{"formula": "Ni2SrGe2", "sg": "I4/mmm, #139", "case": "constrained to the LaNi2Ge2 lattice", "xc": "GGA-PBEsol", "density of states within about 0.2 eV of the Fermi energy [states/eV per atom]": 0.637, "unscreened plasma energy averaged over polarisation directions [eV]": 5.233, "basal-plane Drude plasma energy ħω_p [eV]": 5.246, "c-axis Drude plasma frequency [eV]": 5.207, "product of resistivity and electron mean free path, averaged over directions [10⁻¹⁶ Ω m²]": 9.757, "ab-plane ρ × λ [10⁻¹⁶ Ω m²]": 9.167}
{"formula": "WC-type MoN", "sg": "P-6m2, #187", "measured": "MoN (P63mc): volume = 10.01 Å³/atom (diffraction)", "xc": "r²SCAN", "V/N [Å^3/atom]": 10}
{"formula": "rock-salt HgTe", "sg": "Fm-3m, #225", "xc": "GGA-PBE", "density of states within about 0.2 eV of the Fermi energy [states/eV per atom]": 0.552, "average vF [10⁵ m/s]": 8.809}
{"formula": "FeGeSi", "sg": "Fmmm", "xc": "MACE-MPA-0 (machine-learned potential)", "polycrystalline shear modulus in the Voigt-Reuss-Hill approximation [GPa]": 53.55, "E_VRH [GPa]": 137.6}